Simulation summary

WTa$_2$Hf$_3$N$_6$ [P$\bar{6}$, #174], uniaxial [1$\bar{1}$00] strain of +3.6% by PBE => volume 12 Å^3/atom
B3Al2Sb5 [C2] by HSE06@PBE => calculated lowest direct band-gap energy E$_{dir}$ 1.837 eV
Co$_6$MoW [P$\bar{6}$m2, #187] by PBEsol => net magnetic moment μ 0.2 μB/atom
rock-salt SnAs, sheared by +1.2% between the [110] and [001] axes by PBEsol => mean Fermi speed 14.34 10⁵ m/s
CuNaSe [P4/nmm, #129], uniaxial [110] strain of -1.2% by RPBE => calculated lowest direct band-gap energy E$_{dir}$ 0.167 eV
NiCoFeHf [P4mm, #99] by PBEsol => Drude ħω_p (c-axis component) 3.713 eV, orientationally averaged ρλ figure of merit 10.09 10⁻¹⁶ Ω m², (ρλ)_ab 10.09 10⁻¹⁶ Ω m², ρλ figure of merit for c-axis transport 10.09 10⁻¹⁶ Ω m²
GeSc$_4$Te$_7$ [P$\bar{3}$m1, #164] by PBE0 => calculated lowest direct band-gap energy E$_{dir}$ 2.422 eV
matlockite (PbFCl) [P4/nmm] by HSE06@PBE => calculated lowest direct band-gap energy E$_{dir}$ 4.492 eV; vs observed: band gap = 5.2 eV (single crystal, reflection spectroscopy)
β-HgS [F$\bar{4}$3m, #216] by r2SCAN => E$_f$ -0.2 eV per atom; vs observed: formation enthalpy = -53.6 kJ/mol (metacinnabar, 298.15 K)
GeSiO$_4$ [F$\bar{4}$3m, #216], with the lattice vectors of SnSiO$_4$ by LDA (remark: doubtful) => direction-averaged hole mass m$_h$ (harmonic mean) 1.732 m0
Si [C2/m, #12], P = 10 GPa by LDA (remark: doubtful: it includes the strain energy of another functional's geometry) => enthalpy relative to the Pm$\bar{3}$m phase -27.22 meV atom⁻¹
AgW$_3$ [P2/m, #10] by PET-MAD-S 1.6 (machine-learned potential) => K$_0$ 228 GPa